According to DFT (r2SCAN), tetragonal CsRbVF₂Br₄ (I4̄m2) has a largest on-site spin moment of 0.983 μB and an E_mix (ref. Rb₂VF₂Br₄ and Cs₂VF₂Br₄, both I4/mmm) of 4.263 meV atom⁻¹.
At the r2SCAN+rVV10 level, triclinic HgCoC₄N₄Se₄ (P1) shows a largest on-site spin moment of 2.478 μB.
According to DFT (r2SCAN), a neutral Si-on-Cr antisite in LaCr2Si2C (P4/mmm) (24-atom cell) (remark: doubtful) has a largest on-site spin moment of 1.698 μB.
At the hybrid DFT (HSE06) level, orthorhombic Fe₂Pd₃Ni₃ (Pmmm) shows a largest on-site spin moment of 3.630 μB.
According to SOGGA, spinel GeCu2O4 (I41/amd) has a largest on-site spin moment of 0.547 μB. In the lab, GeCu2O4 (I41/amd) shows an ordered moment of 0.89 μB (for Cu, 2 K, neutron powder diffraction).
According to DFT (r2SCAN), Y replacing Ba (YBa) in laurionite-type BaHOI (on 1 of 8 sublattice sites) (remark: doubtful: differences from other cells or methods may come from unequal k-meshes, smearings or other settings) has a largest on-site spin moment of 0.220 μB.
According to DFT-PBEsol, LiFeO3 (P1) (remark: not the ground state) has a largest on-site spin moment of 2.146 μB.
According to hybrid DFT (HSE06), the (110) tetragonal NiTaO₄ surface (I4₁md) (film thickness 4.6 Å) has a largest on-site spin moment of 0.992 μB.
At the DFT (r2SCAN) level, PtNi3O6 (R3) shows a largest on-site spin moment of 1.606 μB.
According to DFT-PBEsol, a neutral H interstitial in NiMoF6 (R-3) (32-atom cell) (remark: doubtful: the result may have an error that comes from the set-up or the analysis) has a largest on-site spin moment of 1.515 μB.
According to hybrid DFT (HSE06), rhombohedral SrCaRuCuO₆ (R3) (remark: doubtful) has a largest on-site spin moment of 1.928 μB.
According to r2SCAN+rVV10, monoclinic MgCrP₂O₇ (C2) has a largest on-site spin moment of 3.372 μB.
According to hybrid DFT (HSE06), C replacing O (CO) (site 2 of 8) in triclinic bismuth orthotantalate (x_C = 6.25%) (remark: doubtful: two programs disagree under PBEsol) has a largest on-site spin moment of 1.151 μB.
At the HISS level, Ba2UNiO6 (Fm-3m) shows a largest on-site spin moment of 1.743 μB.
At the hybrid DFT (HSE06) level, monoclinic MnZnF₄ (P2₁/c) (remark: not the ground state) shows a largest on-site spin moment of 4.659 μB.
At the DFT-PBEsol level, Mo replacing Zn (MoZn) in zinc orthosilicate phase II (on 1 of 16 sublattice sites) (remark: doubtful: two programs disagree under PBEsol) shows a largest on-site spin moment of 2.164 μB.
At the TM level, triclinic Fe₄AsPO₁₁ (P1) (remark: not the ground state) shows a largest on-site spin moment of 4.066 μB.
According to DFT-PBEsol, Mo replacing Ta (MoTa) in rhombohedral NaBi₂TaO₆ (R3) (on 1 of 4 sublattice sites) (remark: doubtful: differences from other cells or methods may come from unequal k-meshes, smearings or other settings) has a largest on-site spin moment of 0.471 μB.
At the EV93 level, Ca2MnWN4 (Pmn21) shows a largest on-site spin moment of 4.200 μB.
At the hybrid DFT (HSE06) level, Fe2Co5Pd5 (C2/m) shows a largest on-site spin moment of 3.531 μB.
At the DFT-PBEsol level, monoclinic NaFeSe₂O₈ (C2/m) shows a largest on-site spin moment of 3.878 μB.
At the HISS level, perovskite neodymium scandium oxide shows a largest on-site spin moment of 2.881 μB. Experimentally, it has an ordered moment of 2.07 μB (for Nd, 0.5 K, powder neutron diffraction).
According to hybrid DFT (HSE06), the (112̄0) rhombohedral NiPtO₃ surface (R3̄) (film thickness 5.1 Å) (remark: not the ground state) has a largest on-site spin moment of 1.638 μB.
According to DFT (r2SCAN), Ag3MnF7 (Cm) has a largest on-site spin moment of 2.815 μB.